First-principles data

Ga$_{5}$N$_{3}$As$_{2}$ (C2, No. 5)
functional: HSE06 hybrid DFT
theoretical band-gap energy: 1.5 eV

ZnTa2O6 (P42/mnm), +1% biaxial strain in the (100) plane
functional: r2SCAN meta-GGA
theoretical band-gap energy: 3.3 eV
experiment: unstrained ZnTa2O6 (Pbcn): band gap 4.36 eV

AgCNSe (Pnnm, No. 58), in the AgCNS lattice
functional: DD-r2SCANH
theoretical band-gap energy: 3.9 eV

NbVRu$_{3}$Si$_{2}$ (R3m, No. 160), (0001) biaxial strain, ε$_{∥}$ = +3%, ε$_{⊥}$ = 0
functional: r2SCAN meta-GGA
remark: doubtful: the gap is so narrow that the bands may be crossed or inverted
theoretical band-gap energy: 0.1 eV

Zr$_{3}$Pt$_{2}$NiGe$_{3}$ (P3m1, No. 156), in the Ti$_{3}$Pt$_{2}$NiGe$_{3}$ lattice
functional: HSEsol+SOC
theoretical band-gap energy: 1.1 eV

hexagonal LiO (P6$_{3}$/mmc, No. 194), -0.75% axial strain in the [1-100] direction
functional: r2SCAN meta-GGA
theoretical band-gap energy: 2.7 eV
experiment: unstrained LiO (P63/mmc): optical gap 3.0 eV (powder, 295 K, UV/Vis diffuse reflectance)

In$_{3}$P$_{2}$Sb (P31m, No. 157), in the In$_{3}$As$_{2}$Sb lattice
functional: DFT (PBEsol)
theoretical band-gap energy: 0.0 eV

Mg2SnSiN4 (I-4), -1.5% biaxial strain in the (001) plane
functional: vdW-DF2
theoretical band-gap energy: 2.0 eV

NbRu$_{5}$CoAl$_{5}$ (I-4m2, No. 119)
functional: HSEsol+SOC
theoretical band-gap energy: 0.0 eV

Cu$_{4}$Ge$_{2}$Se$_{3}$S$_{3}$ (Pmm2, No. 25), ordered, space group Pmm2, 50% unlike pairs
functional: r2SCAN meta-GGA
theoretical band-gap energy: 0.0 eV

Cd7HgS6Se2 (P3m1)
functional: HSE06 hybrid DFT
theoretical band-gap energy: 1.2 eV

In$_{4}$NPAs$_{2}$ (P-4m2, No. 115)
functional: r2SCAN meta-GGA
theoretical band-gap energy: 0.0 eV